Calculated properties

HSE06+D3 predicts that NaIn2GaSe3 (Pnnm) has a volume of 24.2 Å³/atom.
r2SCAN predicts that Ba₄PbBi₂ (I4̄2d, no. 122) has a volume of 44.0 Å³/atom.
r²SCAN+rVV10 gives Co₂AlGe₂ (P4̄c2, no. 116) a volume of 13.3 Å³/atom.
HSE06 predicts that Tl4CdNb2O8 (C2) has a volume of 22.2 Å³/atom.
r2SCAN predicts that SnTa₂MoSe₃S₃ (P1̄, no. 2) has a volume of 21.9 Å³/atom.
r2SCAN gives tau-MnAl a volume of 13.9 Å³/atom.
r2SCAN gives HfMo2N4 (Pnnm) a volume of 11.2 Å³/atom.
r2SCAN predicts that Re₂Al (I4/mmm, no. 139) has a volume of 14.2 Å³/atom.
r²SCAN+rVV10 gives Mg2Zn3(Br3)2(OH)8 (P-1) a volume of 14.5 Å³/atom.
r²SCAN+rVV10 gives KTiAs (P4/nmm, no. 129) a volume of 24.9 Å³/atom.
r²SCANh gives BiNbOF₆ (Aem2, no. 39) a volume of 15.6 Å³/atom.
r²SCAN+rVV10 gives BiAsO4 (P21/c) a volume of 13.3 Å³/atom. When BiAsO4 (P21/c) is measured, the volume is 13.35 Å³/atom (diffraction).
r²SCAN+rVV10 predicts that LaSbTe (Pnma, no. 62) has a volume of 31.3 Å³/atom.
HSE06 gives CsInWO₄BrCl (C2/m, no. 12) a volume of 24.3 Å³/atom.
r²SCAN+U predicts that PbBiMnO4 (P21) has a volume of 16.1 Å³/atom.
HSE06 predicts that zinc-blende MgS has a volume of 22.7 Å³/atom. Experimentally, MgS (Fm-3m) has a volume of 17.61 Å³/atom (diffraction).
r²SCANh predicts that Ta2V4O9 (P-3c1) has a volume of 11.0 Å³/atom.
r2SCAN predicts that HgGeF₆ (R3̄, no. 148) has a volume of 13.4 Å³/atom.
r²SCAN+D4 predicts that GeS (R-3m) has a volume of 21.4 Å³/atom. Experimentally, GeS (Pnma) has a volume of 20.48 Å³/atom (diffraction).
r2SCAN predicts that Zn₄GaAl (P6̄m2, no. 187) has a volume of 15.5 Å³/atom.
r²SCAN+U predicts that La₂Np₃O₈Se (P3̄m1, no. 164) has a volume of 15.9 Å³/atom.
HSEsol predicts that AgNiCoO₄ (P2/m, no. 10) has a volume of 11.3 Å³/atom.
HSE06 gives Pb3MoO6 (C2/c) a volume of 18.4 Å³/atom.
r²SCAN+rVV10 gives TlBiW2O8 (I-4) a volume of 14.6 Å³/atom.
HSE06 predicts that La₄Bi₂Mn₂O₄Te (I4/mmm, no. 139) has a volume of 22.6 Å³/atom.
r2SCAN predicts that Pb₃Ga₄Al₆GeO₂₀ (C2/m, no. 12) has a volume of 12.3 Å³/atom.
r2SCAN predicts that CaMgAu4 (F-43m) has a volume of 20.1 Å³/atom.
r2SCAN gives tetragonal PdS a volume of 17.4 Å³/atom. As measured, it has a volume of 17.07 Å³/atom (diffraction).
r2SCAN predicts that InSn₄ (P6/mmm, no. 191) has a volume of 27.3 Å³/atom.
r2SCAN predicts that CaCo₂MnO₆ (Cm, no. 8) has a volume of 11.3 Å³/atom.
r2SCAN predicts that Mo₃SiC (Cmcm, no. 63) has a volume of 13.0 Å³/atom.
SCAN gives 3R-AgRhO₂ a volume of 12.7 Å³/atom.